DFT results

r²SCAN gives 1T-TiSe2 a ΔHf of -1.3 eV/atom.
rVV10 gives rock salt UO a ΔHf of -2.5 eV/atom.
optB88-vdW predicts that monoclinic LiBO2 has a ΔHf of -2.6 eV/atom. Measurements on it find a formation enthalpy of -1032.2 kJ/mol, or -2.6745 eV/atom (298.15 K).
HSE06 gives CsGdZnTe3 (Cmcm) a ΔHf of -1.3 eV/atom.
r2SCANh predicts that C15 LuFe2 (Fd-3m) has a ΔHf of 0.0 eV/atom.
PBE+D3 predicts that Ca3WO6 (P2_1/c) has a ΔHf of -2.9 eV/atom. Experimentally, it has a formation enthalpy of -2930 kJ/mol (298 K, thermochemical tables).
BEEF-vdW predicts that corundum-type V2O3 (R-3c) has a ΔHf of -2.3 eV/atom. Measurements on it find a formation enthalpy of -1228 kJ/mol (298 K).
PBE gives As2O5 (P2_12_12_1) a ΔHf of -1.1 eV/atom. When it is measured, the formation enthalpy is -921 kJ/mol, or -1.36 eV/atom (298 K).
RPBE gives Cs2ZnGe3Se8 (P2_12_12_1) (remark: it relaxed far from the starting structure) a ΔHf of -0.7 eV/atom.
HSE06 predicts that NaLiHSiB3O8 (P21/c) has a ΔHf of -2.4 eV/atom.
optB86b-vdW predicts that cubic KTaO3 has a ΔHf of -2.9 eV/atom. Experiment gives it a formation enthalpy of -1408 kJ/mol (perovskite, powder, calorimetry).
RPBE gives CrB-type HfPt a ΔHf of -1.1 eV/atom. As measured, it has a formation enthalpy of -226 kJ/mol (experimental value quoted from Gachon et al.).